We ran DFT (PBEsol) on ScIrRhGa (No. 216) and found that its elastic tensor component C44 is 101.8 GPa, its VRH Poisson's ratio is 0.317, its vL (polycrystal) is 5.165 km s⁻¹, its shear sound speed (polycrystalline) is 2.676 km s⁻¹ and its Debye temperature from elastic wave velocities is 364.3 K.
We ran DFT (r2SCAN) on AgBiSCl2 (No. 63) and found that its cell volume per atom is 24.3 A^3/atom. Experimentally, AgBiSCl2 (Cmcm) has a volume of 24.02 Å³/atom (diffraction).
We ran DFT (r2SCAN) on BaIn2O2 (No. 141) (on the lattice of BaAu2O2) and found that its lowest optical phonon frequency at Γ (imaginary shown as negative) is -331.4 cm^-1.
When NaGaP2Se3S3 (No. 1) is calculated with r²SCAN+D3(BJ), the cell volume per atom is 22.7 A^3/atom.
We ran DFT (LDA) on Ba4PO (P2/m) and found that its density of states within about 0.2 eV of the Fermi energy is 0.787 states/eV per atom, its unscreened plasma energy averaged over polarisation directions is 2.204 eV and its (ρλ)_avg over directions is 35.56 10⁻¹⁶ Ω m².
When Ti2CoAl (No. 216) is calculated with TASK (remark: doubtful), the net magnetic moment μ is 0.51 μB/atom.
We ran DFT (r2SCAN) on Sb3S2 (No. 166) and found that its E_form is -0.08 eV atom⁻¹.
When PtCl3I (No. 12) (+1.2% biaxial strain in the (001) plane) is calculated with HSE06+D3(BJ), the computed direct gap Eg,dir is 1.303 eV.
We ran hybrid DFT (HSE06) on KLiSnS2 (No. 12) (at 4 GPa) and found that its computed Eg is 2.61 eV.
When BaSnWO6 (No. 149) is calculated with DFT (LDA), the computed Eg is 2.33 eV.
We ran r²SCAN-L on AlPSSe3 (No. 1) and found that its E_form is -0.50 eV atom⁻¹.
When roquesite (CuInS2) (+3% biaxial strain in the (001) plane) is calculated with DFT (r2SCAN), the strain energy per atom is 8.145 meV per atom and the mean biaxial stress (tension positive) is 2.015 GPa.
When MgMoO4 (Cmcm) is calculated with DFT (PBEsol), the ε(0) is 7.0. Experiment gives MgMoO4 (C2/m) a static permittivity of 7.07 (ceramic, at microwave frequency).
When Ti8Mo2CuNi (No. 139) is calculated with EAM (force field), the lowest optical phonon frequency at Γ (imaginary shown as negative) is 79.79 cm^-1.
When C6N4 (No. 14) (at 0.5 GPa) is calculated with HSE06+D3(BJ) (remark: without LO-TO splitting), the highest phonon wavenumber at q = 0 (without LO–TO splitting) is 2393 cm^-1.
We ran DFT (r2SCAN) on B7N6P (No. 160) and found that its cell volume per atom is 6.6 A^3/atom.
When SbRhF6 (R-3) is calculated with r²SCAN0+SOC, the computed Eg is 4.49 eV.
We ran WC on CaZnGeSe4 (No. 82) (remark: doubtful) and found that its me* is 0.31 m0.
We ran hybrid DFT (HSE06) on RbLiSeO4 (No. 216) and found that its computed Eg is 5.95 eV.
When Na2In3Cl5 (No. 12) is calculated with BLYP, the cell volume per atom is 31.0 A^3/atom.
When AgHgPO4 (No. 7) is calculated with DD-RSH-CAM, the computed direct gap Eg,dir is 4.654 eV.
When Sc2Se2Te (No. 71) (at 1 GPa) is calculated with MACE-MPA-0+D3(BJ) (machine-learned potential), the cell volume per atom is 24.8 A^3/atom.
When CoPt3Al4 (No. 146) (at 1.5 GPa) is calculated with hybrid DFT (HSE06), the density of states within about 0.2 eV of the Fermi energy is 0.432 states/eV per atom.
When TiNb2MoN4 (No. 156) is calculated with DFT (PBEsol), the density of states within about 0.2 eV of the Fermi energy is 0.437 states/eV per atom, the G_Hill is 216.4 GPa, the E_Hill is 532.6 GPa, the elastic tensor component C11 is 560.4 GPa, the elastic tensor component C12 is 199.8 GPa and the elastic tensor component C13 is 171.7 GPa.
We ran hybrid DFT (HSE06) on Ti2Rh (No. 139) (+1% biaxial strain in the (100) plane, other dimensions held) and found that its density of states within about 0.2 eV of the Fermi energy is 0.337 states/eV per atom, its average Fermi velocity is 5.309 10⁵ m/s, its strain energy per atom is 3.952 meV per atom and its mean biaxial stress (tension positive) is 4.118 GPa.
We ran hybrid DFT (HSE06) on CTiV (No. 164) (4 + 4 superlattice) (remark: doubtful: it includes the strain energy of another functional's geometry) and found that its E_form is -0.66 eV atom⁻¹.
When Sc2PdAg (No. 225) is calculated with DFT (PBEsol), the cell volume per atom is 18.3 A^3/atom.
When ZrIn2Ga (I4/mmm) is calculated with PET-OMat-S (machine-learned potential), the bulk modulus B is 85 GPa.
We ran hybrid DFT (HSE06) on YAsO4 (I41/a) (on the lattice of ScAsO4) and found that its computed Eg is 6.97 eV.
When Fr2AsOCl4F (No. 107) is calculated with optB86b-vdW, the computed Eg is 1.87 eV.
We ran hybrid DFT (HSE06) on LiSn2Br5 (No. 2) (on the lattice of LiSn2Cl5) and found that its lowest optical phonon frequency at Γ (imaginary shown as negative) is -89.98 cm^-1.
When TaW2C2 (Immm) is calculated with SevenNet-l3i5 (machine-learned potential), the G_Hill is 87.37 GPa, the E_Hill is 238.3 GPa, the VRH Poisson's ratio is 0.364, the vL (polycrystal) is 5.106 km s⁻¹, the shear sound speed (polycrystalline) is 2.363 km s⁻¹ and the Debye temperature from elastic wave velocities is 344.7 K.